DFT results

Compound  Symmetry  System  Functional  Remark  Result  experimental value
GeHf2O6  C222, orthorhombic  under biaxial strain of -2% in the (100) plane  CHGNet 0.3.0 (machine-learned potential)  -  volume 21.7 Å³ per atom  -
TaNbRu2  I4/mmm, tetragonal  at 5 gigapascals  PBE  -  change in volume -1.939 %  -
VW2N3  R32, rhombohedral  under biaxial strain of +1.2% in the (0001) plane  LDA  -  strain normal to the (0001) plane -0.646 %  -
PdTaNbSe6  Cm, monoclinic  biaxially strained by +1.5% in the (001) plane, cell otherwise fixed  rVV10  -  density of states within about 0.2 eV of the Fermi level 0.164 states/eV per atom; energy relative to the unstrained cell 3.376 meV/atom; mean in-plane stress, positive in tension 1.485 GPa  -
Sn2GePb5  P3m1, trigonal  uniaxially strained by -1.5% along [0001]  PBEsol  -  mean transverse strain 0.401 %  -
YSc5N6  P-3m1, trigonal  under biaxial strain of +1.2% in the (0001) plane  PET-OMAD-S (machine-learned potential)  -  energy relative to the unstrained cell 4.732 meV/atom; mean in-plane stress, positive in tension 5.301 GPa  -
B2 HfPt  Pm-3m, cubic  -  PBEsol  -  lattice constant a 3.295 Å; density 17.34 g/cm³; mean distance to the nearest neighbour 2.854 Å  a = 3.362 Å (CsCl type)
Ta2O3Se  P3m1, trigonal  -  optB88-vdW  -  energy of formation -2.01 eV per atom  -
HfTa2TiSi4  Pmmm  at 15 GPa  PET-OMat-S (machine-learned potential)  -  volume 14.7 Å³ per atom  -
Ga3LuO6  Cm, monoclinic  -  PBEsol  -  calculated band gap 2.46 eV  -
Ir2ZnB2  I4/mmm  -  revPBE  -  volume 11.5 Å³ per atom  volume = 11.08 Å³/atom (diffraction)
lanthanum lutetium oxide  P-3m1, trigonal  -  MACE-MPA-0 (machine-learned potential)  -  lowest optical phonon at the zone centre (negative if imaginary) 49.10 cm⁻¹  -
ScCu2  I4/mmm, tetragonal  biaxially strained by +1.6% in the (001) plane, cell otherwise fixed  PBE+rVV10L  -  calculated band gap 0.00 eV  -
cubic germanium telluride  Fm-3m, cubic  -  HSE06  doubtful: the step to a band edge, which was taken from another method's bands, may not hold here  calculated band gap 0.58 eV  GeTe (amorphous): optical gap = 0.5 eV (300 K, photon energy where absorption coefficient is 100 cm-1, optical absorption)
cubic perovskite yttrium orthoaluminate  -  -  PBEsol  -  calculated smallest direct gap 3.418 eV  -
SrCdSn2  Amm2, orthorhombic  -  PBEsol  -  energy of formation -0.28 eV per atom  -
HfWSi  Ima2, orthorhombic  -  PBEsol  -  density of states within about 0.2 eV of the Fermi level 0.502 states/eV per atom; Drude plasma energy (mean over directions) 2.703 eV; resistivity times mean free path, ρλ (mean over directions) 24.03 10⁻¹⁶ Ω m²  -
Zn2YNbO6  Cc, monoclinic  -  PBE  doubtful  hole mass (harmonic mean over directions) 2.490 m_e  -
dimolybdenum nitride  R-3m, rhombohedral  -  r2SCAN+D3(BJ)  -  volume 11.9 Å³ per atom  Mo2N (I41/amd): volume = 11.76 Å³/atom (diffraction)
WMoTe4  P-6m2, hexagonal  -  optB88-vdW  without LO-TO splitting  top optical phonon 272 cm⁻¹  -
Mg5Zn2O7  C2/m, monoclinic  -  PBEsol  -  mean electron mass 0.31 electron masses  -
cadmium telluride  P3m1, trigonal  -  PBE+D3(BJ)  -  volume 39.0 Å³ per atom  CdTe (F-43m): volume = 34.01 Å³/atom (diffraction)
Ba2ZrHfO6  Fm-3m, cubic  -  rev-vdW-DF2  -  calculated smallest direct gap 3.316 eV  -
GaB2P3  Cmc21, orthorhombic  under biaxial strain of -1.2% in the (100) plane  PBE+D3(BJ)  -  energy relative to the unstrained cell 4.350 meV/atom; mean in-plane stress, positive in tension -4.160 GPa  -